DFT results

In3Al2AsSb4 (space group R3m) | PET-OMat-S (machine-learned potential) | cell volume per atom 33 Å³/atom
Al6PAs3Sb2 (space group Cm) | PBE | calculated largest energy gap near the Fermi level 0.860 eV | calculated energy gap between occupied and unoccupied states 0.860 eV
(11-20) CoPtSi4 surface (space group R-3m), 5.8 Å slab | SevenNet-l3i5 (machine-learned potential) | surface formation energy 1.3 J/m2
MgZnO2 (space group Pmc21) | LDA | calculated lowest direct band-gap energy E_dir 2.131 eV; vs observed: MgZnO2 (alloy, P63mc): band gap = 4.5 eV (film)
HgBa2CuO4 (space group P4/mmm), yttrium at the barium position, site fraction 1/8 | PBEsol | density of electronic states g(E) within roughly 0.4 eV on either side of the Fermi level 0.165 states/eV per atom
FeAs2 (space group Pnnm), (010) surface, 8.8 Å film | LDA (remark: doubtful) | vacuum work function 5.1 eV
(110) magnesium telluride surface (space group F-43m), 6.9 Å slab | PBE | nearest-neighbor distance averaged over all atoms 2.761 Å | separation of the film's two opposite outermost atomic planes 4.913 Å | minimum interatomic distance 2.742 Å
β-AlCo | r²SCAN+rVV10 | θD^el 682.5 K; vs observed: Debye temperature = 630 K (calorimetric, adiabatic low-temperature calorimetry)
CoGa, (110) surface slab, thickness of about 12 Å, with substitution of the outermost Ga by Ti | PBE | nearest-neighbor distance averaged over all atoms 2.470 Å | z_max − z_min of the atomic positions 10.44 Å | substituent–host nearest-neighbor distance in the film 2.514 Å
(11-20) Cd3SSeTe surface (space group P3m1), 6.5 Å slab | PET-OMat-S+D3(BJ) (machine-learned potential) | surface formation energy 0.4 J/m2
Sn3Ge3Si2 (space group Fmm2) | optB88-vdW | calculated VBM–CBM gap 0.0 eV
ordered Mg0.6Zn0.4O (space group I4/mmm), neutral zinc vacancy defect, 50-site supercell | rVV10 (remark: doubtful: the moment doesn't fit the electron count, so bands are partly filled on this k-mesh) | total spin moment ms of the cell 0.667 Bohr magnetons | maximum local spin moment 0.074 Bohr magnetons